DFT results

| compound | symmetry | case | functional | result | expt. |
|---|---|---|---|---|---|
| Heusler Co2TiSn (110) surface | - | - | RPBE | E_ads(H) from RPBE -0.715 eV | - |
| Co3Te8 | R-3 | - | DFT (r2SCAN) | atomic volume 23.5 A^3/atom | - |
| ordered Hf0.25Zr0.75C | Pm-3m | - | DFT (r2SCAN) | incompressibility 234 GPa | - |
| LiPt7 | Fm-3m | compare: mixture | RPBE | RPBE equilibrium volume 15.42 A^3/atom; E_form (GGA-RPBE) -0.252 eV per atom | volume 14.41 Å³/atom (diffraction) |